rhombohedral CoNi2RuSi8 (R-3m) by DFT (PBEsol) -> volume per atom 13.4 Å³ per atom
trigonal SbTe (P-3m1) by PET-OMat-S (machine-learned potential) -> volume per atom 34.6 Å³ per atom
tetragonal InTe (I4/mcm) by SevenNet-l3i5 (machine-learned potential) -> volume per atom 33.9 Å³ per atom; vs lab value: InTe (Fm-3m): volume 29.22 Å³/atom (diffraction)
monoclinic Co3Ge2Ni (Pm) by DFT (PBEsol) -> volume per atom 11.2 Å³ per atom
zinc-blende HgSe (F-43m) by Stillinger-Weber (force field) -> volume per atom 28.1 Å³ per atom; vs lab value: volume 27.98 Å³/atom (diffraction)
orthorhombic BiO4S2Y3 (Amm2) by DFT (PBEsol) -> volume per atom 16.5 Å³ per atom
trigonal Ge4SiSn (P3m1) by PET-OMat-S+D3(BJ) (machine-learned potential) -> volume per atom 24.4 Å³ per atom
InGaNSb (P3m1) by DFT (PBEsol) -> volume per atom 21.4 Å³ per atom
Zr2Sn2GeC3 (Cmm2) by PET-MAD-S 1.6 (machine-learned potential) -> volume per atom 18.9 Å³ per atom
tetragonal HgTe2Zn (P-4m2) by DFT (PBEsol) -> volume per atom 31.1 Å³ per atom
rhombohedral CoPtSi4 (R-3m) by DFT (PBE) -> volume per atom 14.5 Å³ per atom
4H-Cu (P6_3/mmc) by DFT (PBEsol) -> volume per atom 11.4 Å³ per atom; vs lab value: Cu (Fm-3m): volume 11.79 Å³/atom (293 K, diffraction)
rhombohedral GeLuO6ScTi (R3) by MACE-MPA-0 (machine-learned potential) -> volume per atom 12.7 Å³ per atom
Pt3NiGe2Si2 (Pm) by PET-OMat-S (machine-learned potential) -> volume per atom 15.3 Å³ per atom
tetragonal HfNb2O12Sr4Ti (I4/mmm) by DFT (PBEsol) -> volume per atom 12.9 Å³ per atom
monoclinic As6Ga4In4PSb (Pm) by SevenNet-l3i5 (machine-learned potential) -> volume per atom 27.1 Å³ per atom
orthorhombic Ga2SSe2TeTl2 (Fmm2) by PET-OMAD-S (machine-learned potential) -> volume per atom 26.0 Å³ per atom
monoclinic Co3Ni3S3Sn4Te (Cm) by DFT-LDA -> volume per atom 15.7 Å³ per atom
orthorhombic O4SnV (Cmmm) by DFT (PBEsol) -> volume per atom 10.9 Å³ per atom
orthorhombic GeO4Ti (Cmmm) by SevenNet-0 (machine-learned potential) -> volume per atom 10.3 Å³ per atom
orthorhombic GaSbTi (Fdd2) by DFT-LDA -> volume per atom 17.7 Å³ per atom
Si7C (P-43m) by GFN1-xTB (tight binding) -> volume per atom 18.9 Å³ per atom
Hf2Ta3 (C2/m) by DFT-LDA -> volume per atom 18.5 Å³ per atom
orthorhombic Au2CsGe8Rb5 (Pmm2) by MACE-MPA-0 (machine-learned potential) -> volume per atom 34.6 Å³ per atom
rhombohedral AgLi (R-3m) by PET-OMat-S (machine-learned potential) -> volume per atom 16.1 Å³ per atom; vs lab value: AgLi (Pm-3m): volume 15.90 Å³/atom (diffraction)
hexagonal Al4AsB4N4Sb3 (P-6m2) by PET-MAD-S 1.6+D3(BJ) (machine-learned potential) -> volume per atom 17.7 Å³ per atom
trigonal O2Ti (P3_121) by r2SCAN meta-GGA -> volume per atom 19.7 Å³ per atom; vs lab value: O2Ti (P42/mnm): volume 10.38 Å³/atom (diffraction)
rhombohedral Co2Mo3Ta3W (R3) by DFT (PBE) -> volume per atom 15.7 Å³ per atom
B1 InN by r2SCAN+rVV10 -> volume per atom 12.6 Å³ per atom; vs lab value: InN (P63mc): volume 15.39 Å³/atom (diffraction)
rhombohedral GeSSeSn (R3m) by DFT (PBEsol) -> volume per atom 22.7 Å³ per atom
tetragonal Ba2CaNb4O12Sr (I4/mmm) by MACE-MPA-0 (machine-learned potential) -> volume per atom 13.8 Å³ per atom
hexagonal Co6Ge4Si2Zr (P-6m2) by PET-OMat-S (machine-learned potential) -> volume per atom 12.9 Å³ per atom